Formula	Space group	System	Theory	Incompressibility [GPa]	experimental value
Mg3N2O8	P2_1/c	-	GGA-PBE	70	-
W4NbC5	I4/mmm	-	PET-OMat-S (machine-learned potential)	349	-
Pt2Pd2GeSi3	Pm	-	PET-OMAD-S (machine-learned potential)	165	-
Cs2PtI6	Fm-3m	-	GGA-PBE	7	-
cubic lead titanate	Pm-3m	-	GGA-PBE	174	PbTiO3 (P4mm): bulk modulus 81.56 GPa
rock salt rubidium iodide	-	under an applied pressure of 1 GPa	GGA-PBEsol	16	RbI (rocksalt, Fm-3m) at ambient pressure: bulk modulus 10.6 GPa (293 K)
In2GaAlO6	R3	-	GGA-PBE	162	-
RuW7	Im-3m	-	SevenNet-l3i5 (machine-learned potential)	322	-
Mg2SnSiO6	R3	-	MACE-MPA-0 (machine-learned potential)	155	-
CuAu-ordered AlGaN2	P-4m2	-	LDA	207	-
Ru2IrCuAl2	P4/mmm	-	SevenNet-0 (machine-learned potential)	206	-
HgF2	Fm-3m	-	GGA-PBE	86	bulk modulus 94.4 GPa (powder, high-pressure X-ray diffraction)